Compound; Space group; Case; Functional; Result; lab value
δ-H2Y; -; -; PET-OMATPES (a learned potential that was trained on r2SCAN), at its own relaxed structure and not DFT's; V/N 12 Å^3/atom; volume 12.02 Å³/atom (diffraction)
cubic F2Sr; -; -; optB86b-vdW; heat of formation -4.1 eV per atom; formation enthalpy -289 kcal/mol (298 K)
spinel Cr2O4Zn; -; -; RPBE; electronic dielectric constant 5.87; -
orthorhombic BrCuSe3; Pmna, No. 53; -; B3LYP, Reuss's bound, as under hydrostatic pressure; bulk modulus K 12 GPa; -
cubic Fe4LaSb12; Im-3, No. 204; -; rev-vdW-DF2; "modulus of elasticity in shear (isotropic) 58.2 GPa; aggregate Young's modulus 144 GPa; isotropic Poisson's ratio 0.234; elastic stiffness constant C11 197 GPa; elastic stiffness constant C12 36.7 GPa; elastic stiffness constant C13 36.7 GPa"; shear modulus 57 GPa (skutterudite, 298 K, 99% dense), Young's modulus 141 GPa (skutterudite, 298 K, 99% dense), Poisson's ratio 0.23 (skutterudite, 298 K, 99% dense)
Ni3V2O8; Cmce; -; r2SCAN+rVV10; bulk modulus K 150 GPa; bulk modulus 139 GPa (orthorhombic kagome staircase, 298 K, third-order Birch-Murnaghan fit, synchrotron X-ray diffraction)
tetragonal Ni3P; -; -; RPBE; heat of formation -0.4 eV per atom; formation enthalpy -210 kJ/mol, or -0.54 eV/atom (298 K, thermochemical tables)
titanite-type CaO5Si2; -; -; revPBE; "a-axis lattice constant 6.500 Å; b-axis length 8.509 Å; c lattice constant 6.682 Å; beta 113.81 °"; a = 6.342 Å (single crystal, single-crystal X-ray diffraction at room pressure, on the paper's own axes)
wurtzite MgTe; -; on the r2SCAN+rVV10 structure; B3LYP; calculated Eg^dir 3.80 eV; band gap 3.49 eV (β, wurtzite, direct)
σ-AlTa2; P4_2/mnm, No. 136; on the r2SCAN structure; RPA; heat of formation -0.2 eV per atom; formation enthalpy -34.2 kJ/mol (298 K, Knudsen effusion mass spectrometry)
tetragonal BMn2; -; -; PBE+D3; heat of formation -0.5 eV per atom; formation enthalpy -91.6 kJ/mol, or -0.316 eV/atom (tetragonal, 298 K)
monoclinic Ni3Sn4; C2/m, No. 12; -; r²SCAN; cohesive energy (Ec) 3.99 eV per atom; -